Task: estimate the a learned potential, on a structure that the potential relaxed and DFT didn't result for V2Ru2ZnGe4As4 (Cmce).
Answer: volume after relaxation with a machine-learning interatomic potential instead of DFT 16.49 Å³ per atom, formation energy from a machine-learning potential on its own relaxed structure without DFT relaxation 0.003 eV per atom and MLP-predicted formation energy with respect to competing phases for a structure relaxed by the MLP only, without DFT 400 meV/atom

Q: What does HSE06 give for In5Ta5O4(CN2)F20 (P2) (no spin)?
A: The ΔHf is -2.63 eV per atom.

Q: What does HSEsol give for Cu2ZnNiO4 (P4_122)?
A: The theoretical smallest valence-to-conduction band separation at the same k-point is 3.41 eV, the volumetric mass density is 6.96 g/cm3 and the E_hull (compound itself excluded from the hull) is 53 meV/atom.

Q: What does r2SCAN give for the (100) surface of KTaO3 (Pm-3m)?
A: The surface formation energy is 0.97 J m-2.

Task: estimate the r2SCAN result for MnFeSi3 (P-4c2).
Answer: largest local moment 2.04 Bohr magnetons, magnetization 0.19 T, absolute value of the spin polarization at EF 100 % and energy of the lowest non-ferromagnetic order relative to the ferromagnetic state 36 meV per magnetic atom

Task: estimate the r2SCAN result for GdLuO3 (Ibca).
Answer: net magnetization 0.00 μ_B/atom

Q: What does r2SCAN give for a Ta5GaSn2(001) slab (I4/mcm)?
A: The work function Φ is 3.95 eV.

Q: What does HSE06 give for SiSe2 (I-42d)?
A: The V/N is 26.6 Å³ per atom.
In the lab, SiSe2 (Ibam) shows a volume of 28.25 Å³/atom (diffraction).